Task: estimate the DFT-PBEsol result for Sb(Si) in ordered Sn0.875Si0.125 [P-43m, cubic] (site fraction 1/4).
Answer: N(E) within ~0.4 eV of E_F 0.136 states/eV per atom

Q: What does SevenNet-l3i5 (machine-learned potential) give for neutral V(N) in HfMoN2 [P-6m2, hexagonal] (36-atom host supercell, chemical potentials taken from the elemental phases)?
A: The formation enthalpy is 2.27 eV.

Task: estimate the PET-MAD-S 1.6+D3(BJ) (machine-learned potential) result for neutral V(Zn) (next to 3 S and 1 Se) in ordered Hg0.5Zn0.5S0.5Se0.5 [P3m1, trigonal] (32-atom host supercell, chemical potentials taken from the elemental phases).
Answer: formation enthalpy 3.37 eV

Task: estimate the HSE06@PBE result for a (11-20) slab of ordered NaCl0.5Br0.5 [R-3m, rhombohedral] (4.0 Å thick film).
Answer: calculated minimum vertical band gap 5.331 eV

Q: What does optB88-vdW give for the (010) surface of HfMoAs4 [Cm] (10.1 Å film) (remark: doubtful: it includes the strain energy of another functional's geometry)?
A: The surface energy γ is 1.56 J/m².

Q: What does DFT (LDA) give for a slab model of the (100) surface of ordered Hg0.5Zn0.5F2 (~10 Å thick ({110} of the parent tetragonal lattice), outermost F replaced by H)?
A: The VBM depth below vacuum is 5.91 eV.

Task: estimate the rev-vdW-DF2 result for a 2D slab of β-CdH2O2 (2-layer).
Answer: cleavage energy 0.48 J/m²

Q: What does PBEsol+D3(BJ) give for ordered Ba0.5Ca0.5 [Pm-3m, cubic] (remark: doubtful: it includes the strain energy of another functional's geometry)?
A: The formation energy from the elements is 0.04 eV per atom.

Task: estimate the DFT-PBE result for ordered Mg0.5Zn0.5Se [P3m1, trigonal] (at a (0001) biaxial strain of -0.8%).
Answer: calculated largest energy gap near the Fermi level 1.724 eV and calculated ε(lowest unoccupied) − ε(highest occupied) 1.724 eV

Q: What does PW91 give for a sheet of ZrSnS2TeSe?
A: The calculated band gap is 0.00 eV.

Q: What does PET-OMat-S (machine-learned potential) give for InSn [C2/m, monoclinic]?
A: The formation energy from the elements is 0.01 eV per atom.

Task: estimate the DFT-PBEsol result for neutral Mo(i) in ordered MoS1.5Se0.5 [P3m1, trigonal] (24-atom host supercell, chemical potentials taken from the elemental phases) (remark: doubtful: it includes the strain energy of another functional's geometry).
Answer: formation enthalpy 2.58 eV

Task: estimate the DFT-HSE06 result for a 2D slab of B3P2N [Cmcm, orthorhombic] (thickness 1 layer).
Answer: calculated minimum vertical band gap 1.528 eV

Task: estimate the DFT-PBEsol result for AgCu [C2/m, monoclinic].
Answer: formation energy from the elements 0.09 eV per atom

Task: estimate the HSEsol result for a 2D slab of Sb2Se2Te (+1.5% in-plane biaxial strain) (remark: doubtful).
Answer: CBM depth below vacuum 4.60 eV

Q: What does MACE-MPA-0 (machine-learned potential) give for neutral V(Ga) in calcite-type gallium borate (40-atom host supercell, chemical potentials taken from the elemental phases)?
A: The formation enthalpy is 9.38 eV.

Q: What does PET-OMat-S (machine-learned potential) give for MgGeN2 [P3m1] (remark: without LO-TO splitting)?
A: The top zone-centre optical mode is 787 cm⁻¹.

Task: estimate the DFT-PBE result for a neutral Co-on-Al antisite in B2 CoAl [Pm-3m] (32-atom cell) (remark: doubtful).
Answer: total magnetization of the cell 3.19 Bohr magnetons

Q: What does DFT-PBEsol give for neutral Ni(Na) in O'3-sodium nickelate (36-atom host supercell) (remark: doubtful)?
A: The average outward displacement of the defect's nearest neighbors is -0.225 Å and the maximum host-atom displacement is 0.498 Å.

Task: estimate the DFT-PBE result for the (11-20) surface of Si2CGe [P3m1] (5.2 Å film).
Answer: electron work function 4.94 eV

When CdSiAs2 (I-42d) is measured, the formation enthalpy is -74.5 kJ/mol.
Q: What does MACE-MPA-0 (machine-learned potential) give for cadmium silicon arsenide [R3m, rhombohedral]?
A: The formation energy from the elements is 0.02 eV per atom.

Task: estimate the DFT (LDA) result for a (100) slab of NiZnAl4 [I422, tetragonal] (9.1 Å thick film).
Answer: N(E) within ~0.2 eV of E_F 0.417 states/eV per atom

Q: What does DFT-r2SCAN give for a neutral Al vacancy in a sheet of AlCl3 (32-atom cell)?
A: The VBM depth below vacuum is 7.71 eV.

Task: estimate the DFT-HSE06 result for ordered W0.75Mo0.25TeSe [Pm, monoclinic].
Answer: calculated band gap 0.00 eV

Task: estimate the PBEsol+D3(BJ) result for Al(Pb) (3-fold site) in PbZnSSe [P3m1, trigonal] (12.5% Al doping) (remark: doubtful: the moment doesn't fit the electron count, so bands are partly filled on this k-mesh).
Answer: total magnetization of the cell 0.647 Bohr magnetons and maximum site-projected spin moment 0.066 Bohr magnetons

Q: What does DFT-PBE give for the (010) surface of TaW3Ag [Cm] (4.6 Å film)?
A: The electron work function is 4.59 eV.

Task: estimate the PBE+D3(BJ) result for a sheet of Sn4S7Se [Pm] (2 layers).
Answer: calculated minimum vertical band gap 1.268 eV

In experiments on bulk PtTe (R-3m), the band gap is 0 eV (a metal, no gap).
Q: What does DFT-r2SCAN give for a 2D slab of PtTe [R-3m, rhombohedral] (3-layer)?
A: The calculated band gap is 0.00 eV.

Task: estimate the DFT-PBEsol result for neutral V(P) in hexagonal gallium(III) phosphide (36-atom host supercell).
Answer: average outward displacement of the defect's nearest neighbors -0.179 Å and maximum host-atom displacement 0.336 Å

Q: What does optB88-vdW give for a 2D slab of MoReS4 [Cm, monoclinic] (3-layer)?
A: The cleavage energy is 0.50 J/m².

Task: estimate the PBE+D3(BJ) result for a sheet of MgPb3I8 [P2/m] (1 layer).
Answer: cleavage energy 0.20 J/m²

Q: What does DFT (LDA) give for the (10-10) surface of YTaC2 [R-3m] (5.6 Å film)?
A: The surface energy γ is 3.41 J/m².